1. Ag1 Ni1 Si4 (No. 123), pressure: 6 GPa: revPBE (remark: doubtful: it relaxed to a cell whose proportions differ from the given one's by over 8%) mean atomic volume 15.4 Å3/atom
2. carbon (No. 166), -2% (0001) biaxial strain: rev-vdW-DF2 a 2.419 Å, c-axis lattice parameter 20.18 Å, ρ<sub>calc</sub> 2.341 g/cc, average nearest-neighbor distance ⟨d<sub>NN</sub>⟩ 1.397 Å, minimum first-shell distance around C 1.397 Å, longest center-to-vertex distance in the C coordination polyhedron 1.397 Å [observed: unstrained C (hex, P63/mmc): density 2.26 g/cm³]
3. cadmium(II) fluoride (No. 136), lattice parameters set to HgF<sub>2</sub> values: PBE0 calculated minimum direct band gap 5.476 eV [observed: unstrained CdF2 (Fm-3m): smallest direct gap 8.4 eV]
4. rutile titania, +2.4% (110) biaxial strain: PET-OMat-S (machine-learned potential) strain energy 20.55 meV/atom, average in-plane stress (σ<sub>xx</sub> + σ<sub>yy</sub>)/2 (tensile > 0) 12.13 GPa
5. indium(III) fluoride (No. 221), lattice parameters set to ScF<sub>3</sub> values: GGA-PBE (remark: doubtful) lowest zone-center optical phonon frequency (negative if imaginary) 37.40 1/cm
6. As1 Ga4 P2 Sb1 (No. 82), +0.8% (110) biaxial strain: PET-MAD-S 1.6+D3(BJ) (machine-learned potential) mean atomic volume 22.7 Å3/atom
7. rock-salt cesium bromide (No. 225), pressure: 3 GPa: GGA-PBEsol static dielectric constant ε<sub>0</sub> 4.7 [observed: CsBr (CsCl type, Pm-3m) at ambient pressure: static permittivity 6.66]
8. Al1 As3 Ga2 (No. 156), +1.6% (0001) biaxial strain: GGA-PBEsol (remark: without LO-TO splitting) highest-frequency Γ mode without LO–TO splitting 358 1/cm
9. B27-titanium monoboride: PBE+rVV10L calculated E<sub>gap</sub> 0.00 eV [observed: band gap 0 eV (a metal, no gap)]
10. Al1 As1 In1 N1 (No. 25), +1.5% (001) biaxial strain: PBE+D3 (remark: doubtful: the k-mesh, or the interpolation on it, may be too coarse) average DOS within approximately ±0.2 eV of the Fermi level 0.269 states/eV per atom
11. CSi7 (P-43m): GGA-PBE (remark: doubtful) average DOS within approximately ±0.2 eV of the Fermi level 0.047 states/eV per atom
12. zinc-blende magnesium telluride: DFT-LDA mean atomic volume 32.3 Å3/atom [observed: MgTe (P63mc): volume 32.42 Å³/atom (diffraction)]
13. cesium silver bismuth chloride double perovskite (No. 225), (111) in-plane biaxial strain of -3.6%, no out-of-plane cell relaxation: DFT-LDA calculated E<sub>gap</sub> 1.14 eV [observed: unstrained Cs2AgBiCl6 (Fm-3m): optical gap 2.61 eV (UV-vis absorption)]
14. Mg8SnSiGe2 (I4/mmm): DFT-LDA ρ<sub>calc</sub> 3.116 g/cc, average nearest-neighbor distance ⟨d<sub>NN</sub>⟩ 2.737 Å, a 6.381 Å, c-axis lattice parameter 12.73 Å, ⟨d⟩ from the Mg site to its 10 NNs 3.018 Å
15. C2 Si1 Sn1 (No. 156): GGA-PBE calculated E<sub>gap</sub> 0.76 eV
16. KMgSb (P4/nmm), on the lattice of KMgBi: GGA-PBEsol (remark: doubtful) longitudinal wave speed c<sub>L</sub> in a polycrystal 3.404 km/s, aggregate shear-wave velocity V<sub>S</sub> 2.095 km/s, Debye temperature from elastic constants 214.9 K